WC gives Al2BaHfO6 in P4/mmm, tetragonal (in the unit cell of PbAl2HfO6) a computed band gap of 2.10 eV.
PW91 gives zinc blende AlP in F-43m, cubic a computed smallest direct gap of 3.252 eV. In experiments on it, the smallest direct gap is 3.6 eV (298 K).
PBE predicts that GeO4Si in C2, monoclinic (-3.6% (001) biaxial strain) has a CBM effective mass of 0.58 m0.
revPBE gives Br4InNa in R-3m, rhombohedral a computed smallest direct gap of 1.367 eV.
PET-OMAD-S (machine-learned potential) gives O10Ta3V in Pm, monoclinic (under an applied pressure of 5 GPa) a volume of 13.0 Å³ per atom.
PBEsol predicts that C4MoSi3 in P3m1, trigonal has a second-order elastic constant C33 of 472.7 GPa, a second-order elastic constant C44 of 58.37 GPa, a Hill-averaged Poisson ratio of 0.320, a speed of sound (longitudinal, polycrystalline) of 8.888 km s⁻¹, a transverse acoustic velocity vT in polycrystalline form of 4.575 km s⁻¹ and a θD from the mean sound velocity of 687.3 K.
LDA predicts that HfN2Ti in P4/mmm, tetragonal has a volume of 10.2 Å³ per atom.
PBE predicts that Ga4P2AsSb in Pmm2 (remark: doubtful: the gap is so narrow that the bands may be inverted) has a directionally averaged hole effective mass (harmonic mean) of 0.066 m0.
SCAN predicts that Cu has a volume of 11.4 Å³ per atom. Measurements on it find a volume of 11.81 Å³/atom (diffraction).
LDA gives C5NbTa4 in R-3m, rhombohedral (+1% (0001) biaxial strain) a computed band gap of 0.00 eV.
HSE06@PBE predicts that Sn2CO6 in C222 has a computed smallest direct gap of 3.388 eV.
SevenNet-0 (machine-learned potential) gives AlGa3N4 in Cm, monoclinic a formation enthalpy of -0.75 eV/atom.
PBE gives Ge2PbSn in Pmm2, orthorhombic (remark: doubtful: it includes the strain energy of another functional's geometry) a formation enthalpy of 0.29 eV/atom.
GLLB-SC gives GeO8Si3 in Pmmm, orthorhombic (+0.8% (001) biaxial strain) a CBM effective mass of 0.46 m0.
PBE predicts that CrFeCo2P2 in P-62m has a computed band gap of 0.00 eV.
HSE06@PBE gives 4H-SZn in P63mc, hexagonal (+4.5% shear deformation between [11-20] and [1-100]) a computed smallest direct gap of 3.335 eV. Experimentally, unstrained SZn (4H, P63mc) has a band gap of 3.85 eV.
PBE+D3(BJ) gives GaInN2 in P-4m2, tetragonal (+2% uniaxial strain parallel to [100]) a volume of 13.8 Å³ per atom.
PBE predicts that HfO4Si in P2, monoclinic has a volume of 15.7 Å³ per atom. Experimentally, HfO4Si (I41/amd) has a volume of 10.73 Å³/atom (diffraction).
r2SCAN+rVV10 predicts that ε-Ti2N in P42/mnm (+1.5% uniaxial strain along [100]) has a DOS near EF (about ±0.2 eV) of 0.455 states/eV per atom.
PBE gives BaGe2LaZn2 in P-6m2, hexagonal (in the unit cell of BaSrZn2Ge2) an average nearest-neighbor distance of 2.836 Å and an average of the 12 shortest interatomic distances from the La site of 3.317 Å.
AM05 predicts that α′-Ag3In in Pm-3m, cubic has a K0 of 96 GPa.
HSE06@PBE gives a sheet of Sn2GeMgO4 (-0.8% uniaxial strain along a shortest lattice vector) (remark: doubtful) an E_vac − E_VBM of 5.29 eV.
PBE+D2 predicts that AlAs2In3N2 in Pm, monoclinic (-2.25% uniaxial strain parallel to [100]) has a computed band gap of 0.00 eV.
MACE-MPA-0 (machine-learned potential) gives MgO4Zn3 in Pm, monoclinic (under an applied pressure of 6 GPa) a volume of 11.8 Å³ per atom.